First-principles data

crystal  symmetry  system  experiment  theory  remark  result
intermetallic Fe<sub>2</sub>Co<sub>3</sub>Cu<sub>3</sub>  P4mm, No. 99  +3.6% biaxial strain in the (001) plane  -  r2SCAN meta-GGA  -  density of states within about 0.2 eV of the Fermi level 0.688 states/eV per atom; spin polarisation near the Fermi level -57.77 %; largest spin moment on one atom 3.021 μB
AgWO<sub>3</sub> (silver tungsten oxide)  Pm-3m, No. 221  -  -  PBE+U  doubtful  density of states within about 0.2 eV of the Fermi level 0.234 states/eV per atom
intermetallic Rh<sub>2</sub>Cu  I4/mcm, No. 140  +1% biaxial strain in the (100) plane  -  DFT-LDA  -  density of states within about 0.2 eV of the Fermi level 1.783 states/eV per atom; spin polarisation near the Fermi level 2.81 %; largest spin moment on one atom 0.621 μB
Nb<sub>2</sub>Se<sub>3</sub>S  -  2D form, +2.25% biaxial strain in its plane  -  DFT (PBEsol)  -  density of states within about 0.2 eV of the Fermi level 0.800 states/eV per atom; energy relative to the unstrained cell 12.50 meV/atom; mean in-plane stress, positive in tension 2.751 N/m
Ti<sub>2</sub>S<sub>2</sub>SeTe  P3m1, No. 156  on the lattice of Mo2S2SeTe  -  DFT (PBE)  -  density of states within about 0.2 eV of the Fermi level 0.703 states/eV per atom
CsBiO<sub>3</sub> (cesium bismuth oxide)  Pm-3m, No. 221  -  -  DFT-LDA  doubtful  density of states within about 0.2 eV of the Fermi level 0.601 states/eV per atom
monteponite (CdO)  -  -  -  MS2  doubtful  density of states within about 0.2 eV of the Fermi level 0.041 states/eV per atom
hexagonal ReB<sub>2</sub>  -  at 4 GPa  -  DFT (PBE)  -  density of states within about 0.2 eV of the Fermi level 0.212 states/eV per atom
WMo  R-3m  at 12 GPa  -  DFT (PBEsol)  -  density of states within about 0.2 eV of the Fermi level 0.748 states/eV per atom; mean Fermi velocity 7.021 10⁵ m/s
YPt<sub>2</sub>InP (yttrium platinum indium phosphide)  P4/nmm, No. 129  -  -  DFT (PBE)  -  density of states within about 0.2 eV of the Fermi level 0.690 states/eV per atom
FeB  Cmcm  -  FeB (Pnma): ordered moment 1.1 μB (for Fe, 4 K, magnetisation)  r2SCAN meta-GGA  -  density of states within about 0.2 eV of the Fermi level 0.433 states/eV per atom; mean Fermi velocity 3.955 10⁵ m/s; spin polarisation near the Fermi level -47.07 %; largest spin moment on one atom 2.177 μB
intermetallic ZrRh  Pm-3m, No. 221  -  -  r2SCAN meta-GGA  doubtful  density of states within about 0.2 eV of the Fermi level 1.003 states/eV per atom; mean Fermi velocity 4.988 10⁵ m/s